First-principles data

With RPBE, we obtain for wurtzite GaSb (P63mc) (remark: doubtful) an elastic constant C44 of 23.32 GPa, a Poisson's ratio (Hill average) of 0.241, a Vickers hardness (empirical estimate) of 3.991 GPa, a longitudinal speed of sound in a polycrystal of 3.919 km/s, a transverse speed of sound in a polycrystal of 2.289 km/s and an elastic Debye temperature of 239.3 K. Experimentally, GaSb (F-43m) has a Poisson's ratio of 0.248 (isotropic average of measured elastic constants), a longitudinal speed of sound of 4.26 km/s (298 K), a transverse speed of sound of 2.52 km/s and a Debye temperature of 266 K. Experimentally, GaSb (zinc blende, F-43m) has a microindentation hardness of 469 kgf/mm² (20 g load, PMT-3 microhardness tester).

With PET-OMat-S (machine-learned potential), we obtain for In4Ga3N7 (R3m) an elastic constant C44 of 56.64 GPa, a Poisson's ratio (Hill average) of 0.282, a Vickers hardness (empirical estimate) of 10.20 GPa, a longitudinal speed of sound in a polycrystal of 5.903 km/s, a transverse speed of sound in a polycrystal of 3.251 km/s and an elastic Debye temperature of 445.2 K.